Simulation summary

rhombohedral In5Al2P4As3 (space group R3m) was studied in DD-r²SCANH+SOC, where its theoretical band gap equals 1.4 eV.
Within r2SCAN, monoclinic ordered Ta0.75Nb0.25As (space group C2) is found to have a density of 11.14 g/cm³, a mean distance to the nearest neighbour of 2.614 Å, a lattice constant a of 4.875 Å, a lattice constant b of 11.74 Å, a lattice constant c of 4.875 Å and a β of the conventional cell of 90.08 °.
Within MS-PBEl, trigonal Ta2W2MoN5 (space group P3m1) is found to have a theoretical band gap of 0.0 eV.
Within PBEsol, BeZn5S4Se2 (space group P3m1) is found to have a static permittivity of 9.
tetragonal NiPtCu8 (space group P4/m) (under biaxial strain of +1.6% in the (001) plane, other dimensions fixed) was studied in r2SCAN (remark: doubtful), where its density of states within about 0.2 eV of the Fermi level equals 0.436 states/eV per atom.
Within PBEsol, hexagonal Sc3GaC (space group P6_3/mmc) is found to have an energy of formation of -0.6 eV/atom.
Within r2SCAN, tetragonal SrCu2In2 (space group I4/mmm) (keeping the SrIr2In2 lattice) is found to have a resistivity times mean free path, ρλ (along c) of 16.21 10⁻¹⁶ Ω m².
NiHgF6 (space group R-3) was studied in LDA+U (remark: doubtful), where its mean electron mass equals 2.25 m_e.
Within PBEsol, monoclinic BaSrAg2S2Se (space group Cm) (remark: doubtful) is found to have a mean electronic relative permittivity of 7.412 and a long-wavelength refractive index (mean over directions) of 2.723.
Within r2SCAN, CaZn2P (space group Cm) (remark: doubtful) is found to have a bulk modulus of 63 GPa.
CaAgGeSi2 (space group I4mm) was studied in MS2, where its volume equals 19 Å³/atom.
Within PBEsol, Lu6CoRhNi4 (space group I4/mmm) is found to have a density of states within about 0.4 eV of the Fermi level of 0.619 states/eV per atom, a spin polarisation near the Fermi level of 0.98 %, a shear modulus (Hill average) of 45.46 GPa, a Young's modulus (Hill average) of 120.0 GPa, a highest zone-centre vibration of the computed cell of 157.3 cm⁻¹ and a largest spin moment on one atom of 0.412 μB.
Within PBEsol, MoPt2-type VPt2 (biaxially strained by -2.25% in the (010) plane) is found to have a volume of 14 Å³/atom. Experimentally, unstrained VPt2 (Immm) has a volume of 14.39 Å³/atom (diffraction).
orthorhombic B5P2As2Sb (space group Imm2) was studied in mTASK (remark: doubtful), where its hole mass (harmonic mean over directions) equals 0.267 m_e.
Within r2SCAN, trigonal InGa3P2As2 (space group P3m1) (remark: without LO-TO splitting) is found to have a top optical phonon of 367 cm-1.
Within PBEsol, monoclinic SrInGe (space group C2/m) (remark: without LO-TO splitting) is found to have a top optical phonon of 167 cm-1.
Within r²SCAN+D3(BJ), Zr2SSeTe2 (space group P3m1) (-0.5% uniaxial strain along [11-20]) is found to have a volume of 27 Å³/atom.
tetragonal HfNbCN (space group I4_1md) was studied in PBEsol, where its energy of formation equals -1.2 eV/atom.
monoclinic OsInO4 (space group P2_1/c) was studied in r2SCAN (remark: doubtful), where its shear modulus (Hill average) equals 82.35 GPa, its Young's modulus (Hill average) equals 218.3 GPa, its Poisson's ratio (Hill average) equals 0.325, its longitudinal speed of sound in a polycrystal equals 6.075 km/s, its transverse speed of sound in a polycrystal equals 3.090 km/s and its elastic Debye temperature equals 452.3 K.
Within AM05, cubic Ti3Si (space group Pm-3m) (remark: doubtful) is found to have a mean Fermi velocity of 2.156 10⁵ m/s.
BaAg2SiS4 (space group I222) was studied in PBEsol (remark: doubtful), where its mean electronic relative permittivity equals 6.734 and its long-wavelength refractive index (mean over directions) equals 2.595.
triclinic ZnGa2SeSTe2 (space group P1) was studied in MS2, where its theoretical band gap equals 1.6 eV.
Within EAM (force field), MgPt6Pd (space group Fm-3m) is found to have a bulk modulus of 255 GPa.
Within rVV10, orthorhombic bromosilane (SiH3Br) (space group Cmc2_1) (P = 4 GPa) is found to have a lowest optical phonon at the zone centre (negative if imaginary) of 56.11 cm⁻¹.